Calculated properties

Mg1 N2 Si1 in P3m1, #156
functional: PBE
remark: without LO-TO splitting
maximum zone-center phonon frequency (no LO-TO splitting): 1024 cm⁻¹
expt.: Mg1 N2 Si1 (wurtzite-derived orthorhombic, Pna21): highest zone-centre phonon 1026 cm⁻¹ (powder, Raman)

Ba3 Hf1 O9 Ti2 in Amm2, #38, uniaxial strain ε = +1% along [001]
functional: MACE-MPA-0 (machine-learned potential)
mean atomic volume: 14.0 Å3/atom

Ca1 O4 Zn3 in P3m1, #156
functional: PBE
computed E_gap: 0.83 eV

WC-type MoN
functional: SevenNet-0 (machine-learned potential)
G_Hill: 102.6 GPa
E_VRH: 278.8 GPa
C11: 424.4 GPa
C12: 278.6 GPa
C13: 224.8 GPa
C33: 693.8 GPa
expt.: MoN (P63mc): shear modulus 190 GPa (ultrasonic sound velocities)